formula, symmetry, system, observed, method, result
(11-20) HfZrCN surface, R3m, 4.9-Å-thick slab, -, PBEsol, density of states within about 0.2 eV of the Fermi level 0.377 states/eV per atom
(11-20) TiTaSi2 surface, R-3m, 5.4-Å-thick slab, -, PET-OMat-S (machine-learned potential), surface energy 1.79 J/m²
Ag2F, P-3m1, -, volume = 14.56 Å³/atom (diffraction), SevenNet-l3i5 (machine-learned potential), volume 15.6 Å³ per atom
(110) BaSrBiCl surface, P4/mmm, 13.2-Å-thick slab, -, PBE, ionization energy 3.23 eV